Computed values

[HSE06] Ga₂AlPAs₂ (I4̄m2): calculated band gap = 2.2 eV
[HSEsol] ordered Ga₀.₈Al₀.₂Sb₀.₆As₀.₄ (Imm2): calculated band gap = 0.9 eV
[r2SCAN+D3(BJ)-ATM] strontium stannate (SrSnO₃) (Imma), shear strain of +6.75% between the [001] and [100] directions: calculated band gap = 2.7 eV [experimental value: unstrained SrSnO3 (Pnma): band gap 3.93 eV]
[HSE06] dhcp palladium, -0.8% [112̄0] uniaxial strain: calculated band gap = 0.0 eV [experimental value: unstrained Pd (Fm-3m): band gap 0 eV (a metal, no gap)]
[HSE06+D3(BJ)] zirconium ditelluride (ZrTe₂) (R3̄m), under 3 GPa pressure: calculated band gap = 0.0 eV
[HSE06] cristobalite-like GeSe2 (I-42d): calculated band gap = 2.3 eV [experimental value: GeSe2 (amorphous): optical gap 2.2 eV (optical absorption)]
[DSH+SOC] BaCu₂O₂ (I4₁/amd), shear strain of +4.5% between the [001] and [100] directions: calculated band gap = 3.4 eV
[PBE0] ordered Mg₀.₄Zn₀.₆S₀.₂Se₀.₈ (R3m), ε_biax = -1.6% in the (101̄0) plane: calculated band gap = 3.3 eV
[r2SCAN+rVV10+SOC] ordered In₀.₅Ga₀.₅YN₂ (R3m): calculated band gap = 1.1 eV
[PBEsol0] Mg5ZnO6 (P-6m2), at 8 GPa: calculated band gap = 5.3 eV
[HISS] wurtzite indium arsenide (P6₃mc), uniaxial strain ∥ [112̄0]: +2%, transverse dimensions constant: calculated band gap = 0.7 eV [experimental value: InAs (wurtzite, P63mc): band gap 0.44 eV (nanostructure, 300 K, polarized photocurrent spectroscopy)]
[PBEsol+DMFT] VAgZn₂ (P4/mmm): calculated band gap = 0.0 eV
[HSE06] Zn3SnS2Se2 (Cmmm): calculated band gap = 0.0 eV
[HSE06] LaIrP (P6₃/mmc): calculated band gap = 0.0 eV [experimental value: LaIrP (I41md): band gap 0 eV (a metal, no gap)]
[r2SCAN+D3(BJ)+SOC] AgSn₄ (Ccce): calculated band gap = 0.0 eV
[r²SCAN] InGa₂Al₃Sb₆ (P3m1), ε_biax = -1% in the (112̄0) plane: calculated band gap = 0.4 eV